Zn₂SCl₂ (space group No. 164) by TASK => CBM effective mass 0.40 m₀
TlPS₂Se₂ (space group No. 5) by PET-OMAD-S+D3(BJ) (machine-learned potential) => E_f -0.17 eV/atom
Y₂O₃ (yttrium(III) oxide) (space group No. 194) by LDA (remark: without LO-TO splitting) => highest optical phonon frequency at Γ 608 cm^-1; vs experiment: Y2O3 (Ia-3): highest zone-centre phonon 592 cm⁻¹ (powder, Raman)
MgScGaO₄ (space group No. 74) by evGW0@r²SCAN => computed E_gap 5.77 eV
Na₂HgSiS₄ (space group No. 121) by HSE06 => E_f -0.87 eV/atom
Zr₃GeO₈ (space group No. 12) by HSE06 => computed E_gap 3.89 eV
Ta₅Rh (space group No. 65) by MS-PBEl => electronic density of states near the Fermi level (within about 0.2 eV) 0.735 states/eV per atom
LaGeNO₂ (space group No. 74) by BEEF-vdW => average volume per atom 12.0 Å³ per atom
Ag₂NaAsSe₄ (space group No. 82) by SevenNet-0 (machine-learned potential) => average volume per atom 28.4 Å³ per atom
InGa₃N₄ (space group No. 25) by HSE06 => computed E_gap 2.06 eV; vs experiment: In0.25Ga0.75N (alloy, wurtzite, P63mc): band gap 2.71 eV (film, spectroscopic ellipsometry)
Al₂Se₂S (space group No. 8) by r²SCAN+D3(BJ) (remark: without LO-TO splitting) => highest optical phonon frequency at Γ 462 cm^-1
MoCr₇ (space group No. 139), +2% (001) biaxial strain, out-of-plane dimension fixed by HSE06 => lowest q = 0 optical phonon frequency ν_opt (minus sign if imaginary) -58.15 cm^-1
Mg₃ZnO₄ (space group No. 47) by HSE06 => computed E_gap 4.80 eV
Ta₂W₂Co (space group No. 139) by r2SCAN (remark: not the ground state) => lowest q = 0 optical phonon frequency ν_opt (minus sign if imaginary) 101.1 cm^-1
TaVWRu (space group P4mm) by PBEsol => average volume per atom 14.9 Å³ per atom
Fr₂AsOCl₄F (space group No. 107) by r²SCAN+D3(BJ) (remark: doubtful: it includes the strain energy of another functional's geometry) => E_f -1.65 eV/atom
HfCuZn₆ (space group No. 123) by PBEsol (remark: without LO-TO splitting) => highest optical phonon frequency at Γ 210 cm^-1
Mg₃N₂ (trimagnesium dinitride) (space group No. 194), (0001) biaxial strain, ε = +2% by PET-MAD-S 1.6 (machine-learned potential) => average volume per atom 12.8 Å³ per atom
MoWC₂ (space group No. 2) by optB86b-vdW => electronic density of states near the Fermi level (within about 0.4 eV) 0.456 states/eV per atom
MgZn₂Se₃ (space group No. 44) by PET-OMAD-S (machine-learned potential) (remark: without LO-TO splitting) => highest optical phonon frequency at Γ 290 cm^-1
Ba₂ZrTiO₆ (space group No. 225), +1.5% uniaxial strain parallel to [111] by r²SCAN0+SOC => computed E_gap 4.86 eV; vs experiment: unstrained Ba2ZrTiO6 (alloy, Pm-3m): band gap 3.3 eV (diffuse reflectance)
Ti₂Os (space group No. 164) by PBEsol => net magnetization 0.27 Bohr magnetons per atom
BaGa₂B₂O₇ (space group No. 155) by r²SCAN+D3(BJ) (remark: doubtful: it includes the strain energy of another functional's geometry) => E_f -2.53 eV/atom
MgZn₃Te₂SSe (space group No. 38) by LDA => E_f -0.68 eV/atom